HSE06 gives scheelite-type BaMoO4 an atomic volume of 17 Å³ per atom. In experiments on it, the volume is 16.67 Å³/atom (298 K, diffraction).
N12 predicts that La2PdN2 [I4/mmm] has an atomic volume of 17 Å³ per atom.
PET-OMat-S (machine-learned potential) predicts that NbPtSi2 [P4/nmm] has an atomic volume of 16 Å³ per atom.
PBEsol predicts that Y3NiZn2 [P2/m, #10] has an atomic volume of 21 Å³ per atom.
SevenNet-l3i5 (machine-learned potential) predicts that CsIBr2 [R-3m] has an atomic volume of 43 Å³ per atom.
PBEsol predicts that CsLi3Ta2Nb2S12 [C2/m, #12] has an atomic volume of 19 Å³ per atom.
HSE06 predicts that Na4Al2Sc2Te3Se5 [Cm, #8] has an atomic volume of 24 Å³ per atom.
PBEsol gives Ca3LaNi8 [R3m, #160] an atomic volume of 15 Å³ per atom.
MACE-MPA-0 (machine-learned potential) gives Sc6Zn7 [R-3m] an atomic volume of 18 Å³ per atom.
r2SCAN+D3(BJ) predicts that Hf4Te5S3 [Cm] has an atomic volume of 28 Å³ per atom.
HSE06+D3 predicts that Hf2Zr3Se10 [C2/m, #12] has an atomic volume of 26 Å³ per atom.
r2SCAN predicts that Ni3In [P63/mmc, #194] has an atomic volume of 13 Å³ per atom.
HSE06 predicts that BaO [P42/mnm, #136] has an atomic volume of 27 Å³ per atom.
r2SCAN predicts that IrRh2Zn [I4/mmm, #139] has an atomic volume of 14 Å³ per atom.
r2SCAN gives YbMgGe [Pnma, #62] an atomic volume of 22 Å³ per atom.
PBEsol predicts that SrIrGe3 [I4mm, #107] has an atomic volume of 20 Å³ per atom.
PBEsol gives Pd4CuAgSn8 [C2/m, #12] an atomic volume of 21 Å³ per atom.
PBEsol gives Bi2O2S [Pnnm] an atomic volume of 17 Å³ per atom.
LDA gives BiSb3Te6 [Pm] an atomic volume of 32 Å³ per atom.
PET-OMat-S (machine-learned potential) gives Mg5SSe4 [Immm, #71] an atomic volume of 20 Å³ per atom.
HSE06 predicts that RbK2Nb3O9 [P3m1, #156] has an atomic volume of 13 Å³ per atom.
rVV10 predicts that CoCl3 [C2/m, #12] has an atomic volume of 20 Å³ per atom.
r2SCAN+SOC predicts that AuInTe2 [I-42m, #121] has an atomic volume of 35 Å³ per atom.
LDA gives NbCo3NiAg [R3m] an atomic volume of 12 Å³ per atom.
HSE06 gives Zn2GaNO2 [Cmc21, #36] an atomic volume of 12 Å³ per atom.
r2SCAN predicts that Mn4Ir3PtSn4 [P-43m, #215] (remark: not the ground state) has an atomic volume of 20 Å³ per atom.
PET-OMat-S (machine-learned potential) predicts that TaTiRh2Cu8 [P-4m2, #115] has an atomic volume of 13 Å³ per atom.
PBEsol predicts that Fe2Pd12ZnHg [I4/mmm, #139] has an atomic volume of 14 Å³ per atom.
rVV10 gives NbNiTe5 [Cmcm, #63] an atomic volume of 28 Å³ per atom.
r2SCAN predicts that Ir3Sn [P4/mmm, #123] has an atomic volume of 16 Å³ per atom.
SevenNet-0 (machine-learned potential) gives SrNi2Ga2 [I4/mmm] an atomic volume of 19 Å³ per atom.
r2SCAN gives Mn3Cr4Fe3CoSi5 [R3m] (remark: doubtful) an atomic volume of 12 Å³ per atom.